crystal & space group & system & theory & remark & computed energy gap [eV] & experimental value \\
\hline
intermetallic Cr$_2$Rh & Fd-3m & - & DFT-LDA & - & 0.00 & - \\
palladium copper phosphide (PdCuP$_2$) & P-3m1 & - & HSE & - & 0.00 & - \\
HfSn2S5Se & Cm & -3% uniaxial strain along [001] & MS1 & - & 0.92 & - \\
zirconium vanadium iodide (ZrVI$_6$) & P-31m & at 8 GPa & HSE06+D3(BJ) & not the ground state & 0.79 & - \\
Ca2La4Sn2ON & I4/mmm & - & TPSS & - & 0.00 & - \\
intermetallic YZrCu$_2$ & Fm-3m & - & HISS & - & 0.00 & - \\
MgSiO$_3$ post-perovskite & - & +1% [010] uniaxial strain & HSE & - & 6.93 & unstrained MgSiO3 (enstatite, Pbca): band gap 8.8 eV (300 K, normal-incidence specular reflectance) \\
barium tin telluride (BaSnTe$_2$) & R-3m & - & evGW0@r2SCAN & - & 1.86 & - \\
NbRb$_2$SeBr$_3$F$_2$ & Fmm2 & - & r2SCAN+D3(BJ)-ATM & - & 1.96 & - \\
Zn2Si & Fm-3m & +2% biaxial strain in the (001) plane & HSE & - & 0.00 & - \\
Mg3Hg2Se5 & I-4m2 & - & HSE & - & 1.42 & - \\
intermetallic CoIr$_3$Pt$_8$ & C2/m & - & HISS & - & 0.00 & - \\
Fe6BSiGe & P-6 & - & HSE & - & 0.00 & - \\
indium telluride (In$_3$Te$_4$) & R-3m & -0.75% [1-100] uniaxial strain & HSE06+D3(BJ) & - & 0.00 & - \\
tantalum gallium carbide (Ta$_3$GaC$_2$) & P6$_3$/mmc & - & SOGGA11 & - & 0.00 & - \\
indium oxide (In$_2$O$_3$) & Pmma & - & HSEsol & - & 1.54 & In2O3 (cubic, Ia-3): band gap 2.8 eV (direct) \\
SnSSe & P-3m1 & - & HSE06+D3(BJ) & - & 1.61 & SnSSe (alloy, P-3m1): band gap 1.59 eV (nanostructure, diffuse reflectance) \\
BaB2ZrO6 & R-3 & - & DSH & - & 8.08 & - \\
CsRb2MgBr5 & Immm & -1.5% biaxial strain in the (100) plane & DD-r2SCANH+SOC & - & 6.78 & - \\
intermetallic W$_4$VRu & P4/mmm & - & HSE12s & - & 0.00 & - \\
rubidium lead cadmium selenide (Rb$_2$PbCd$_2$Se$_4$) & C2/m & +1% [010] uniaxial strain & r²SCAN & - & 1.64 & - \\
Cd$_7$S$_5$Se$_2$ & R3m & - & HSE & - & 1.65 & - \\
CdHg2ZnTe4 & R3m & - & CAM-B3LYP+SOC & - & 2.37 & - \\
magnesium niobium oxide (Mg$_2$NbO$_3$) & Immm & in the Mg$_2$VO$_3$ lattice & HSE & - & 0.00 & - \\